First-principles data

* LaBO3 (Pnma): r2SCAN+rVV10, at 300 K with vibrations phonon-corrected volume V at room temperature from the r2SCAN meta-GGA 12.41 Å^3/atom [measured: volume = 12.39 Å³/atom (296 K, diffraction)]
* Sr$_2$Hf$_7$O$_{16}$ (R$\bar{3}$, No. 148): r2SCAN, at 300 K with vibrations phonon-corrected volume V at room temperature from the r2SCAN meta-GGA 12.64 Å^3/atom
* Cu2BeSnS4 (I-42m): r2SCAN, at 300 K with vibrations phonon-corrected volume V at room temperature from the r2SCAN meta-GGA 18.54 Å^3/atom
* InSiS$_3$ (P$\bar{3}$1m, No. 162): r2SCAN+rVV10, at 300 K with vibrations phonon-corrected volume V at room temperature from the r2SCAN meta-GGA 22.12 Å^3/atom
* ScNiZn (Cmcm, No. 63): r2SCAN, at 300 K with vibrations phonon-corrected volume V at room temperature from the r2SCAN meta-GGA 15.44 Å^3/atom
* La$_2$Zr$_2$O$_7$ (Fd$\bar{3}$m, No. 227): r2SCAN, at 300 K with vibrations phonon-corrected volume V at room temperature from the r2SCAN meta-GGA 14.54 Å^3/atom [measured: volume = 14.26 Å³/atom (diffraction)]
* YAP (YAlO$_3$): r2SCAN, at 300 K with vibrations phonon-corrected volume V at room temperature from the r2SCAN meta-GGA 10.29 Å^3/atom [measured: YAlO3 (P63/mmc): volume = 12.34 Å³/atom (diffraction)]
* SrNb$_8$O$_{14}$ (Pbam, No. 55): r2SCAN, at 300 K with vibrations phonon-corrected volume V at room temperature from the r2SCAN meta-GGA 12.42 Å^3/atom [measured: volume = 12.34 Å³/atom (diffraction)]